{"compound": "SnSiS2Se2", "space_group": "C2", "system": "neutral Si_Sn, 30-atom supercell at +3% (001) epitaxial strain, {110} in tetragonal indexing", "method": "HSE06@PBE", "computed widest gap in the density of states around EF [eV]": 2.732, "computed gap between the highest occupied and lowest unoccupied levels [eV]": 2.732}
{"compound": "B12AsP", "space_group": "R3m", "method": "HSE06@PBE", "computed widest gap in the density of states around EF [eV]": 3.302, "computed gap between the highest occupied and lowest unoccupied levels [eV]": 3.302}
{"compound": "titanium(IV) oxide-II", "system": "neutral V_O, periodic cell with 24 atoms", "method": "r2SCAN+rVV10", "computed widest gap in the density of states around EF [eV]": 2.534, "computed gap between the highest occupied and lowest unoccupied levels [eV]": 0.363, "experiment": "TiO2 (Pbcn): band gap = 3.18 eV (powder, nanostructure, valence-loss EELS and UV-VIS diffuse reflectance)"}
{"compound": "ordered Sn0.125Si0.875C", "space_group": "R3m", "method": "GFN1-xTB (tight binding)", "computed widest gap in the density of states around EF [eV]": 1.649, "computed gap between the highest occupied and lowest unoccupied levels [eV]": 1.649}
{"compound": "spinel MgRh2O4", "space_group": "Fd-3m", "method": "HSE06@PBE", "computed widest gap in the density of states around EF [eV]": 2.909, "computed gap between the highest occupied and lowest unoccupied levels [eV]": 2.909}
{"compound": "KLaSiS4", "space_group": "P21/m", "method": "HSE06@PBE", "computed widest gap in the density of states around EF [eV]": 3.786, "computed gap between the highest occupied and lowest unoccupied levels [eV]": 3.786}
{"compound": "InGa3Al2Sb6", "space_group": "P3m1", "method": "r2SCAN meta-GGA", "computed widest gap in the density of states around EF [eV]": 0.223, "computed gap between the highest occupied and lowest unoccupied levels [eV]": 0.223}
{"compound": "chromic anhydride", "space_group": "Ama2", "system": "Mo_Cr, 1 out of 8", "method": "vdW-DF2", "computed widest gap in the density of states around EF [eV]": 1.877, "computed gap between the highest occupied and lowest unoccupied levels [eV]": 1.877, "experiment": "undoped CrO3 (Ama2): optical gap = 2.0 eV (crystalline)"}
{"compound": "antifluorite dirubidium telluride", "system": "neutral V_Te, periodic cell with 24 atoms", "method": "B3LYP", "computed widest gap in the density of states around EF [eV]": 1.547, "computed gap between the highest occupied and lowest unoccupied levels [eV]": 1.370, "experiment": "undoped Rb2Te (phase not stated): band gap = 3.3 eV"}
{"compound": "ZrSnS3Se", "space_group": "P3m1", "system": "neutral Se vacancy, 24-atom cell", "method": "B3LYP", "remark": "doubtful: the moment doesn't fit the electron count, so bands are partly filled on this k-mesh", "computed widest gap in the density of states around EF [eV]": 0.728, "computed gap between the highest occupied and lowest unoccupied levels [eV]": 0.000, "total spin moment per cell [μB]": 1.5, "max. atomic spin moment ms [μB]": 0.187}
{"compound": "ordered Sc0.8In0.2N", "space_group": "R-3m", "method": "rSCAN", "computed widest gap in the density of states around EF [eV]": 0.851, "computed gap between the highest occupied and lowest unoccupied levels [eV]": 0.851}
{"compound": "rutile-type zirconium(IV) oxide", "system": "Hf_Zr, 1 out of 8", "method": "HSE06@PBE", "computed widest gap in the density of states around EF [eV]": 5.602, "computed gap between the highest occupied and lowest unoccupied levels [eV]": 5.602, "experiment": "undoped ZrO2 (P21/c): band gap = 5.5 eV"}